Calculated properties

hafnium ruthenium selenide HfRuSe4 (space group P4/mmm), on the lattice of HfSnSe4
functional: PW91
density of states within about 0.2 eV of the Fermi energy: 0.516 states/eV per atom

titanium niobium nitride Ti3Nb2N5 (space group R-3m)
functional: PBEsol
ΔEf: -1.66 eV atom⁻¹

zirconium selenide ZrSe2 (space group P-3m1)
functional: LDA
B0: 47 GPa

LuCrO3 (space group R-3c)
functional: PBE
remark: doubtful
harmonic mean of the directional hole effective masses: 7.321 mₑ

ordered Ba0.5Sr0.5TiO3 (space group P4/mmm), +0.75% biaxial strain in the (100) plane
functional: PBEsol
volume per atom: 12.3 A^3/atom

HfTiSe3Te (space group P21/m)
functional: r²SCAN+rVV10
remark: doubtful: it includes the strain energy of another functional's geometry
ΔEf: -1.25 eV atom⁻¹

lead aluminum vanadium oxide Pb2AlVO6 (space group P4/mmm), at 4 GPa
functional: PBE
density of states within about 0.2 eV of the Fermi energy: 0.073 states/eV per atom

potassium lanthanum tin oxide KLaSn2O6 (space group P4/mmm), -1% biaxial strain in the (110) plane
functional: r²SCAN+rVV10
E_strain: 2.862 meV atom⁻¹
mean in-plane stress σ∥ (positive = tensile): -3.507 GPa

molybdenum selenide MoSe2, two-dimensional (2D) nanosheet, -1% biaxial strain in its plane
functional: PBE
avg. NN distance rNN: 2.534 angstrom
vertical distance between the top and bottom atoms: 3.362 angstrom
shortest Se–neighbor distance in the first coordination shell: 2.534 angstrom
maximum distance from Se to its first-shell neighbors: 2.534 angstrom

Pb3Ge5S3Se5, two-dimensional (2D) nanosheet, on the lattice of Sn3Ge5S3Se5
functional: optB88-vdW
remark: doubtful
IP: 5.24 eV

Hf3GeO8 (space group P-42m), on the lattice of Hf3ZrO8
functional: PBEsol
remark: without LO-TO splitting
highest-frequency Γ mode without LO–TO splitting: 703 cm⁻¹

2H-GaAs
functional: PBEsol
unit cell dimension a: 3.990 angstrom
c lattice constant: 6.576 angstrom
mass density: 5.299 g/cm^3
avg. NN distance rNN: 2.448 angstrom
expt.: a = 3.989, c = 6.564 Å (powder); GaAs (cubic, F-43m): density 5307 kg/m³ (single crystal)

ordered In0.25Ga0.75Sb0.75As0.25 (space group P3m1)
functional: PBEsol
mass density: 5.553 g/cm^3
avg. NN distance rNN: 2.605 angstrom
unit cell dimension a: 4.305 angstrom
c lattice constant: 14.24 angstrom
mean bond length between the Sb site and its 4 nearest neighbours: 2.682 angstrom

cubic Ti2C, +1.6% biaxial strain in the (110) plane, other dimensions held
functional: PBEsol
avg. NN distance rNN: 2.100 angstrom
shortest C–neighbor distance in the first coordination shell: 2.096 angstrom
maximum distance from C to its first-shell neighbors: 2.108 angstrom

ordered In0.5Ga0.25Al0.25P (space group R3m)
functional: r2SCAN
mass density: 4.074 g/cm^3
avg. NN distance rNN: 2.409 angstrom
unit cell dimension a: 4.014 angstrom
c lattice constant: 39.46 angstrom
mean bond length between the P site and its 4 nearest neighbours: 2.462 angstrom

Pb3SnSe2Te2 (space group Pmmm)
functional: PBE
computed VBM–CBM gap: 0.00 eV